According to PBE+D3, NaTlSb2S4 in C2/m, No. 12 has a formation energy of -0.61 eV atom⁻¹.
At the DFT-LDA level, SnGeSi2O8 in C2 (+1.2% biaxial strain in the (100) plane) (remark: doubtful: it relaxed to a cell whose proportions differ from the given one's by over 8%) shows a calculated minimum direct band gap of 3.041 eV.
At the SevenNet-0 (machine-learned potential) level, ordered Hf0.5Zr0.5O2 in Pc, No. 7 (uniaxial [001] strain of -1.6%) shows a volume per atom of 11.4 Å³ per atom.
At the PET-OMat-S (machine-learned potential) level, A15 Nb3Sn shows a volume per atom of 18.9 Å³ per atom. In experiments on it, the volume is 18.64 Å³/atom (diffraction).